compound  space group  case  method  calculated smallest direct gap [eV]  experiment
tetragonal strontium molybdate(VI)  -  at 8 GPa  GLLB-SC  6.105  -
W2SSe2Te  P3m1  +1.6% biaxial strain in the (0001) plane  GW (G₀W₀@r2SCAN)  1.148  -
Ti4Ru6Bi2SbAs  Cm  -  HSE06  0.857  -
β′-MoO3  P21/c  -  HSE06  2.449  MoO3 (orthorhombic alpha-MoO3, Pnma): smallest direct gap 3.2 eV (nanostructure, diffuse reflectance spectroscopy)